crystal; symmetry; system; expt.; theory; remark; calculated band-gap energy [eV]
C10H10Cl4N2Zn; P21/c; -; -; HSE06+D3(BJ); doubtful: the cell isn't fully relaxed; 3.43
half-Heusler ErNiSb; No. 216; -; -; HSEsol; doubtful; 0.26
rhombohedral LiFeHfTiO6; No. 146; -; -; DFT-LDA; -; 0.77
tetragonal Ca2Sr2SiGe; No. 115; -; -; GGA-PBEsol; -; 0.32
Fe4NiAl2; R-3m; at 2 GPa; -; PBEsol+DMFT; -; 0.00
trigonal LaLuO3; No. 156; +1.5% [11-20] uniaxial strain; unstrained LaLuO3 (perovskite, Pnma): optical gap 5.6 eV; GGA-PBEsol; -; 4.02
D019 Ti3In; -; +1% (0001) biaxial strain; -; WC; -; 0.00
monoclinic Ge2Sb2Se5; No. 8; +1.5% [100] uniaxial strain; -; HSE; doubtful: the cells may differ in a second way, such as a distortion that only some of them made, so their differences needn't come from the stated change; 0.35
Sr2HfSnSe6; P4mm; -; -; HSE; -; 0.00
orthorhombic Zr2NbPtS8; No. 44; -; -; rVV10; -; 0.00
orthorhombic C3H5N3O8; No. 36; pressure: 8 GPa; -; HSE06+D3(BJ); -; 5.41
orthorhombic Ti2NbSb; No. 40; -0.75% (001) biaxial strain; -; WC; -; 0.00
BaPb2Hf3O9; Cmmm; -; -; HSE; -; 4.46
trigonal RbCdBiBr6; No. 149; keeping the CsCdBiBr6 lattice; -; r²SCAN; -; 3.92
trigonal CoCu2Al3; No. 164; -; -; GGA-PBEsol; -; 0.00
hexagonal SrNbO3; No. 186; pressure: 15 GPa; -; HSE; doubtful; 1.13
monoclinic PbSnMgTe3; No. 5; -; -; M11; -; 4.50
tetragonal W3Si2; No. 127; under biaxial strain of +2% in the (001) plane, other dimensions fixed; -; vdW-DF-cx; -; 0.00
tetragonal CoPt5Zn4; No. 123; +0.5% (001) biaxial strain; -; r2SCAN+rVV10; -; 0.00
cubic MgTe; No. 216; +1% (110) biaxial strain; unstrained MgTe (F-43m): band gap 3.67 eV (2 K); BLYP; -; 2.20
tetragonal BaCdMnZn2As2O2; No. 107; keeping the BaSrMnZn2As2O2 lattice; -; GGA-PBEsol; -; 0.00
tetragonal LaLuSb2; No. 123; -; -; r²SCAN; -; 0.00
orthorhombic In2SnGeGa2Se6; No. 38; -; -; r²SCAN; -; 0.00
monoclinic Bi4P3Se; No. 6; -; -; HSE; doubtful: it relaxed to a cell whose proportions differ from the given one's by over 8%; 0.00